DFT results

When a (11-1)-oriented surface of tetragonal Sn6Rh4Mn [I-42m] is calculated with DFT-r2SCAN, the specific surface energy is 1.27 J m-2.
When rhombohedral WV7 [R-3m] (double counting: fixed, bands: pbesol, kelvin: 600) is calculated with PBEsol+DMFT at 600 K with a fixed double counting, the DMFT magnetic-ion character of the band-edge states (lesser of the two edge values, 0 if there is no gap or a broad band defines it) is 0.00 %.
We ran DFT-r2SCAN on hexagonal GaNiMn (transition: Curie) and found that its energy of the spin-disordered state relative to the magnetically ordered state is 75 meV per spin, its proportion of spin magnitude preserved under magnetic disorder is 100 % and its pressure change on spin disordering is 0.0 GPa.
We ran DFT-r2SCAN on a (001)-oriented surface of tetragonal MnCaGe [P4/nmm] and found that its ionization potential (IP) is 2.24 eV.
We ran r2SCAN+U on trigonal CrMnNaF6 [P321] and found that its cell volume per atom is 12.9 A^3/atom. In experiments on it, the volume is 12.98 Å³/atom (diffraction).
When Ni2ZnGe [Fm-3m] is calculated with r2SCAN+rVV10, the magnetic moment per atom is 0.00 μB per atom.
When ilmenite-type MnZnO3 is calculated with r2SCAN+U, the bulk modulus B is 192 GPa.
We ran r2SCAN+rVV10 on a (310)-oriented surface of monoclinic In2GeI8 [C2/m] and found that its specific surface energy is 0.14 J m-2.